Simulation summary

DFT-LDA run on Mg5Se2Te3 (I-4m2), +1.6% [001] uniaxial strain, lateral dimensions fixed finished: calculated smallest direct gap = 1.872 eV
MACE-MPA-0 (machine-learned potential) run on InGaAlAs3 (Cc) finished: volume = 25.4 Å³/atom
r2SCAN+rVV10 run on CaGeSeO6 (P312) finished: mean electron mass = 0.57 m_e
LC-ωPBE run on BiLi2Rb (Fm-3m) finished: calculated band gap = 4.90 eV
HSE12 run on wurtzite InSb (P63mc) finished: volume = 34.7 Å³/atom; vs measured: InSb (F-43m): volume 33.98 Å³/atom (diffraction)
DFT (PBEsol) run on Y4CNO2 (I4/mmm), lattice fixed to that of Sc4CNO2 finished: phonon-limited resistivity at 300 K = 12.8 μΩ cm
DFT (PBEsol) run on CsLiAgCl2I (P21) finished: mean electron mass = 0.39 m_e
DFT-LDA run on SnGe3S2Se6 (Pm) finished: calculated band gap = 0.00 eV